Calculated properties

At the PET-OMat-S (machine-learned potential) level, orthorhombic ordered Ga0.5Al0.5Sb in Ima2, orthorhombic shows a polycrystalline shear modulus in the Voigt-Reuss-Hill approximation of 29.15 GPa, an isotropic Young's modulus in the Voigt–Reuss–Hill (VRH) scheme of 72.68 GPa, a highest Gamma-point phonon wavenumber of the calculated cell of 317.7 cm^-1 and an E − E(P-4m2 ordering) of -0.376 meV atom⁻¹.
At the AM05 level, Fe2GeS2Se in Pc (-2.4% uniaxial strain along [001]) shows a me* of 1.06 m₀.
According to PBE, cubic perovskite GeTiO3 has a polycrystalline shear modulus in the Voigt-Reuss-Hill approximation of 82.84 GPa, an isotropic Young's modulus in the Voigt–Reuss–Hill (VRH) scheme of 215.5 GPa, a C11 of 307.9 GPa, a C12 of 116.3 GPa and a C44 of 75.18 GPa.
According to PBEsol, In2Ga2As3P in P3m1 (+2% biaxial strain in the (10-10) plane) has an atomic volume of 25.4 Å³ per atom.
At the r2SCAN level, Sr3Mn2O5 in Immm shows a magnetic moment of 0.77 μB/atom.
According to MACE-MPA-0 (machine-learned potential), cubic KNbO3 (remark: without LO-TO splitting) has a highest phonon wavenumber at q = 0 (without LO–TO splitting) of 444 cm^-1. Measurements on it find a highest zone-centre phonon of 815 cm⁻¹ (cubic, 1180 K, LO3 mode, IR reflectance).
According to PBEsol+U, tetragonal PbTiO3 in P4mm has an atomic volume of 12.5 Å³ per atom. Experimentally, it has a volume of 12.62 Å³/atom (298 K, diffraction).
At the PBEsol level, NaBCl4 in Cmcm (remark: doubtful) shows a hole conductivity effective mass (directional harmonic mean) of 2.671 m₀.